Calculated properties

## ordered Zn0.2Cd0.8S0.4Se0.6 in R3m, (0001) biaxial strain, ε = +2%
DFT (LDA) results
volume: 25.4 Å³/atom

## CaIn2S4 in Cccm
DFT-r2SCAN results
volume: 24.5 Å³/atom
measured: CaIn2S4 (Fd-3m): volume = 22.33 Å³/atom (diffraction)

## ordered SrScIn0.75Ga0.25 in I4mm, -1% strain applied along the [110] axis
HISS results
volume: 31.5 Å³/atom

## AsPtZn in F-43m
SCAN results
volume: 17.1 Å³/atom